Within PBE, orthorhombic Cu2GeSe3(100) (6.1 Å thick film) is found to have a surface energy γ of 0.3 J/m2.
rutile TiO2(001) (P42/mnm) (8.8 Å thick film) was studied in r2SCAN, where its ionisation energy equals 6.6 eV. In experiments on the (001) surface of TiO2 (P42/mnm), the ionisation energy is 7.57 eV (single crystal, (001) face, UPS work function plus XPS valence-band edge).
Within r2SCAN, Si_As (site 2 of 2) in TiP-type ZrAs (substitution level 1/16) is found to have a mean density of states in a window of roughly ±0.4 eV centred on EF of 0.350 states/eV per atom.
Within HSE06@PBE, an atomically thin sheet of SnPb3Te2Se2 is found to have a calculated Eg of 1.1 eV.
Within PBEsol, MoAlB MAB phase(001) (Cmcm) (7.7 Å thick film) is found to have a surface energy γ of 3.1 J/m2.
monoclinic Ge2SiN4 (P21/m) was studied in PBE0@PBE, where its calculated widest DOS gap near the Fermi level EF equals 5.223 eV and its calculated gap between the highest occupied and lowest unoccupied levels equals 5.223 eV.
tetragonal Si3CGe2(100) (I-4m2) (H-passivated thin film, t = 3.7 Å) was studied in PET-MAD-S 1.6 (machine-learned potential), where its surface energy referenced to the bulk and molecular H2 equals -0.006 J/m2.
Within PBEsol, SnSi3CGe3 (Cm) is found to have a calculated Eg of 0.0 eV.
Within r2SCAN+rVV10, an atomically thin sheet of monoclinic AgP2SbSe6 (C2) (number of layers: 2) is found to have a calculated Eg of 1.4 eV.
Neutral V_S (site 1 of 3) in hexagonal Ti6SeS5 (P-6m2) (simulation box of 36 atoms) was studied in PBEsol, where its average nearest-neighbor outward relaxation at the defect site equals 0.046 angstrom and its maximum atomic displacement in the host lattice equals 0.054 angstrom.
Within PBE, the (11-20) surface of rhombohedral Al4C3 (R-3m) (8.3 Å film) is found to have an electron affinity of 3.7 eV.
Within PBEsol, cubic SrH2(110) (Fm-3m) (10.4 Å thick film) is found to have a calculated minimum direct band gap of 1.218 eV.
Within PBE, the (001) surface of MnFe2Co2 (C2/m) (9.1 Å film) is found to have a surface energy γ of 2.5 J/m2.
Within WC, orthorhombic NbW3 (Cmmm) is found to have a mean density of states in a window of roughly ±0.2 eV centred on EF of 0.400 states/eV per atom and a mean Fermi velocity ⟨vF⟩ of 7.339 10⁵ m/s.
Within PBEsol, Pb3Se2Te (I4/mmm) is found to have an enthalpy of formation of -0.5 eV per atom.
Within r2SCAN, white tin (Sn) is found to have a mean density of states in a window of roughly ±0.4 eV centred on EF of 0.433 states/eV per atom.